Ag2 Mg1 Se4 Sn1 (space group #111) by PET-MAD-S 1.6 (machine-learned potential) (remark: without LO-TO splitting) → ω_max(Γ) 294 cm-1
Ge1 La3 Te2 (space group #164) by HISS+SOC → calculated energy band gap 0.00 eV
BaCuInSi2 (space group I-4m2), on the lattice of BaCuAlSi2 by HISS (remark: without LO-TO splitting) → ω_max(Γ) 460 cm-1
1T-HfSe2 (space group P-3m1), +1.6% uniaxial strain along [1-100] by LDA → calculated minimum vertical band gap 1.203 eV; vs experimental value: unstrained HfSe2 (1T, P-3m1): smallest direct gap 2.02 eV (reflectivity)
Ga1 Ni2 Pd1 (space group #123), +0.8% biaxial strain in the (110) plane by HSE06 (remark: doubtful: it relaxed to a cell whose proportions differ from the given one's by over 8%) → net spin moment 0.35 μB/atom
Ca1 F4 Rb2 (space group #139) by r2SCAN → static k value 11.8
Ag1 Sc2 Zr2 (space group #139) by LDA → electronic density of states near the Fermi level (within about 0.2 eV) 1.337 states/eV per atom
F1 O4 Rb3 S1 (space group #215) by mBJ → me* 0.58 mₑ
Ga1 Sc1 Te3 (space group #36) by optB88-vdW → calculated minimum vertical band gap 0.232 eV
Ba1 Ru1 Te1 (space group #187) by PET-OMat-S (machine-learned potential) → single-crystal elastic constant C44 18.03 GPa, Poisson's ratio (Voigt–Reuss–Hill average) 0.406
Mg1 Se3 Sn2 (space group #164) by HSE06 (remark: doubtful) → calculated minimum vertical band gap 0.237 eV
Mo1 Nb4 Ta1 W6 (space group #139) by SG4 → calculated energy band gap 0.00 eV
Ac1 Na2 S1 Te3 Y1 (space group #6) by r2SCAN → formation energy -1.71 eV atom⁻¹
ordered Hf0.25Zr0.75Se1.5Te0.5 (space group #156), +1.5% biaxial strain in the (0001) plane by LDA → electronic density of states near the Fermi level (within about 0.4 eV) 0.245 states/eV per atom
Ba2 Ca4 S5 Se1 (space group #12) by SOGGA → atomic volume 26.0 Å³/atom
4H hexagonal Ag, -1.2% uniaxial strain along [11-20] by PBEsol (remark: doubtful) → strain energy 0.811 meV/atom
CdI2-type SiS2, +1% uniaxial strain along [11-20] by HSE06+D3 (remark: without LO-TO splitting) → ω_max(Γ) 591 cm-1; vs experimental value: unstrained SiS2 (bulk chain structure of edge-sharing tetrahedra, Ibam): highest zone-centre phonon 630 cm⁻¹ (Raman)
Rh3CuAl4 (space group P4/mmm) by r2SCAN → volumetric mass density 7.584 g/cm^3, average nearest-neighbour interatomic distance 2.573 Å, lattice parameter along the a axis 2.963 Å, c-axis length 11.98 Å, average of the 8 shortest interatomic distances from the Cu site 2.566 Å
α-Ti, +1.2% biaxial strain in the (10-10) plane by HSE06 → atomic volume 17.4 Å³/atom; vs experimental value: unstrained Ti (P63/mmc): volume 17.66 Å³/atom (diffraction)
ordered AlP0.5Sb0.5 (space group #160), at 4 GPa by HSE06 → calculated energy band gap 0.94 eV
ordered Mg2In0.5Ga0.5NbN4 (space group #6) by DD-RSH-CAM → calculated energy band gap 4.50 eV
Al3 As1 P2 (space group #119) by LDA (remark: without LO-TO splitting) → ω_max(Γ) 445 cm-1
La1 O6 Sr2 Ta1 (space group #148) by CAM-B3LYP → calculated minimum vertical band gap 8.580 eV, polycrystalline shear modulus in the Voigt-Reuss-Hill approximation 54.63 GPa, Young's modulus (Voigt–Reuss–Hill average) 143.9 GPa, single-crystal elastic constant C11 238.1 GPa, single-crystal elastic constant C12 109.5 GPa, single-crystal elastic constant C13 74.97 GPa
Zr2VGa3 (space group R-3m) by PET-OMat-S (machine-learned potential) → polycrystalline shear modulus in the Voigt-Reuss-Hill approximation 61.43 GPa, Young's modulus (Voigt–Reuss–Hill average) 155.4 GPa, single-crystal elastic constant C11 179.1 GPa, single-crystal elastic constant C12 65.05 GPa, single-crystal elastic constant C13 78.55 GPa, single-crystal elastic constant C33 189.8 GPa
Ge4 Pb3 Sn1 (space group #156) by BEEF-vdW → calculated energy band gap 0.00 eV
Hf1 O6 V1 W1 (space group #149) by HSE06 (remark: not the ground state; doubtful: it includes the strain energy of another functional's geometry) → formation energy -2.69 eV atom⁻¹
ordered BaCaSi0.5Ge0.5O4 (space group #6) by r2SCAN (remark: doubtful) → direction-averaged hole mass mh (harmonic mean) 2.640 mₑ
Al2 Sc1 Si2 (space group #164) by PET-OMAD-S (machine-learned potential) → formation energy -0.32 eV atom⁻¹
Pd5In2Cu (space group I4/mmm) by HSE06 → formation energy -0.60 eV atom⁻¹
ordered Hg0.2Zn0.8S0.2Se0.8 (space group #119) by MS1 (remark: doubtful: it includes the strain energy of another functional's geometry) → formation energy -0.59 eV atom⁻¹
LaY2Cu (space group P4/mmm) by SevenNet-0 (machine-learned potential) → bulk modulus K 47 GPa
Ca1 Ge2 Pt1 Si1 (space group #107) by r2SCAN → formation energy -0.61 eV atom⁻¹